Calculated properties

Crystal	Space group	System	Functional	Remark	Highest optical phonon frequency at Γ [1/cm]	measured
monoclinic Cu2BeSiS3Se	Cm	-	PET-MAD-S 1.6+D3(BJ) (machine-learned potential)	without LO-TO splitting	572	-
SrHg3Ga	I4mm	+1.5% uniaxial strain along [100]	r2SCAN	without LO-TO splitting	170	-
trigonal K2AgIrCl6	P-3m1	-	HSE06	without LO-TO splitting	323	-
trigonal GaAl2PSb2	P3m1	+1.2% biaxial strain in the (0001) plane	PBEsol	without LO-TO splitting	415	-
delta-Al3Ni2	-	-	PET-OMat-S (machine-learned potential)	without LO-TO splitting	376	-
tetragonal YCu4Zn2	I4/mmm	+2.25% biaxial strain in the (001) plane, other dimensions held	r2SCAN	without LO-TO splitting	258	-
B2 FeSi	-	-2% biaxial strain in the (111) plane	PET-MAD-S 1.6 (machine-learned potential)	without LO-TO splitting	393	unstrained FeSi (cubic B20, P213): highest zone-centre phonon = 454 cm⁻¹ (single crystal, 4 K, far-infrared reflectivity)
ZrZnInAl	Pmmm	-	PET-MAD-S 1.6 (machine-learned potential)	without LO-TO splitting	304	-
trigonal Ge3Si	P3m1	-	PBEsol	without LO-TO splitting	463	-
tetragonal Ti2VSi2	P4/mbm	+0.5% uniaxial strain along [110]	HSE06	without LO-TO splitting	504	-
tetragonal MgLu2Al7	P-4m2	-	PBEsol	without LO-TO splitting	434	-
LaCu2Sn3	P6/mmm	on the lattice of LaCu2Ga3	MACE-MPA-0 (machine-learned potential)	without LO-TO splitting	326	-
orthorhombic AlBP2	Pmn2_1	+1.5% uniaxial strain along [100]	r2SCAN	without LO-TO splitting	683	-
monoclinic NaY2AgSe4	P2/m	-	PBEsol	without LO-TO splitting	217	-
orthorhombic LaSe2	Immm	+2.25% biaxial strain in the (010) plane	PBEsol	without LO-TO splitting	276	-
orthorhombic V2CuS4	Imm2	at 5 GPa	MACE-MPA-0 (machine-learned potential)	without LO-TO splitting	478	-